DFT results

* Ba10CuZn4W5O30 (P-1): r²SCAN+U V/N 13.4 Å3/atom
* CaZrCl6 (C2/m): r²SCAN+rVV10 V/N 27.2 Å3/atom
* MgZrAu6 (C2/m): r2SCAN V/N 17.8 Å3/atom
* YTiSn (P4/nmm): r2SCAN V/N 24.2 Å3/atom
* CoGe4 (P3121): r2SCAN V/N 16.1 Å3/atom
* Y2NiIr4P3 (P-4m2): r2SCAN V/N 15.9 Å3/atom
* AcBiOS2 (P4/nmm): r2SCAN V/N 24.2 Å3/atom
* HgSe (P4_2/mnm): r²SCAN+rVV10 V/N 30.5 Å3/atom [expt.: HgSe (F-43m): volume = 28.15 Å³/atom (diffraction)]